First-principles data

ScYGe2O7 (#5) was studied in HSE06, where its calculated E_g^dir equals 6.020 eV. wolframite-type MgWO4 (P2/c) (+1.6% biaxial strain in the (001) plane, other dimensions held) was studied in DD-r2SCANH, where its calculated E_g^dir equals 5.917 eV. Experiment gives unstrained MgWO4 (P2/c) a band gap of 4.95 eV (77 K, excitation threshold of thermally stimulated luminescence). TiSc2O5 (#36) was studied in HSE06, where its calculated E_g^dir equals 4.994 eV. Within rVV10, RbGaTe2 (I4/mcm) is found to have a calculated E_g^dir of 0.792 eV. Within HSE06, YLaK2O4 (#10) is found to have a calculated E_g^dir of 5.081 eV. BiSnO2Cl (#107) (in the SnBiO2Br lattice) was studied in TM, where its calculated E_g^dir equals 1.864 eV. PtRbO6I (#149) (-1.6% isotropic strain within the (11-20) plane) was studied in MGGAC, where its calculated E_g^dir equals 3.050 eV. Within HSE06, KInW2O8 (P-3m1) (on the lattice of RbInW2O8) is found to have a calculated E_g^dir of 6.288 eV. Within HSE06, ZnMgSe2 (#122) is found to have a calculated E_g^dir of 2.969 eV and a hole conductivity effective mass (directional harmonic mean) of 0.404 m0. Within HSE06, Al2InNAs2 (#44) (under biaxial strain of -2.25% in the (100) plane, other dimensions fixed) is found to have a calculated E_g^dir of 1.121 eV, an energy difference ΔE with respect to the unstrained lattice of 14.71 meV atom⁻¹ and an average of the two in-plane principal stresses (tension taken as positive) of -5.571 GPa. Within r2SCAN, PbSrTeO6 (#149) (shear strain of +4.5% between the [0001] and [11-20] directions) is found to have a calculated E_g^dir of 2.441 eV. Cs2H2FCl3 (#42) was studied in M06-SX, where its calculated E_g^dir equals 6.149 eV. Ba3Al3Ge2SbO14 (P321) was studied in DD-r2SCANH+SOC, where its calculated E_g^dir equals 7.281 eV. Within LDA, SnHfO4 (#65) is found to have a calculated E_g^dir of 2.251 eV. Within HSE06, NbTaIn2O8 (#3) (-0.75% isotropic strain within the (010) plane) is found to have a calculated E_g^dir of 5.199 eV. Within vdW-DF2, SnCdF6 (#149) is found to have a calculated E_g^dir of 3.589 eV. CdPb6Se7 (#139) (+0.5% isotropic strain within the (110) plane) was studied in HSE06, where its calculated E_g^dir equals 0.980 eV, its energy difference ΔE with respect to the unstrained lattice equals 0.508 meV atom⁻¹ and its average of the two in-plane principal stresses (tension taken as positive) equals 0.566 GPa. Within BEEF-vdW, GaAl3P2Sb2 (Cm) is found to have a calculated E_g^dir of 0.666 eV. LuKSe2 (#164) (+2% isotropic strain within the (10-10) plane) was studied in RS-DDH, where its calculated E_g^dir equals 3.646 eV. cubic TaKO3 (input structure in space group P4mm) was studied in DSH, where its calculated E_g^dir equals 5.074 eV. Measurements on TaKO3 (Pm-3m) find a smallest direct gap of 4.35 eV (single crystal, spectroscopic ellipsometry). Within HSE06, InHg2RbSe4 (#23) is found to have a calculated E_g^dir of 2.410 eV. GaIn4P4As (#119) (pressurized to 2 GPa) was studied in HSE06, where its calculated E_g^dir equals 1.395 eV. Within PBE0, ZnMg4Se5 (#166) is found to have a calculated E_g^dir of 3.041 eV. Within SCAN0, MgSe2 (#58) (in the MgTe2 lattice) is found to have a calculated E_g^dir of 2.652 eV. Within HSE06+D3(BJ), Sb3AsO4F4 (#1) is found to have a calculated E_g^dir of 4.756 eV and a hole conductivity effective mass (directional harmonic mean) of 1.119 m0. rutile-type SiO2 was studied in r2SCAN, where its calculated E_g^dir equals 6.442 eV. Experiment gives it an optical gap of 8.75 eV (single crystal, 290 K, optical absorption threshold). SnSi5C6 (#156) (-2.4% isotropic strain within the (0001) plane) was studied in LDA, where its calculated E_g^dir equals 2.086 eV. 1T-HfS2 (uniaxial [1-100] strain of +1.2%) was studied in LDA, where its calculated E_g^dir equals 1.785 eV. Sn2HfGeO8 (#12) (in the HfTi2GeO8 lattice) was studied in HSE06, where its calculated E_g^dir equals 4.790 eV. Within r2SCAN, La4N2S3 (C2/c) (-3% uniaxial strain along [010]) is found to have a calculated E_g^dir of 2.140 eV. Zn3CaSeTe3 (#160) (pressurized to 4 GPa) was studied in r2SCAN+D4, where its calculated E_g^dir equals 2.096 eV. Ba3GeSn2O9 (P-3m1) (on the lattice of Ba3PbSn2O9) was studied in HSE03 (remark: doubtful), where its calculated E_g^dir equals 0.869 eV.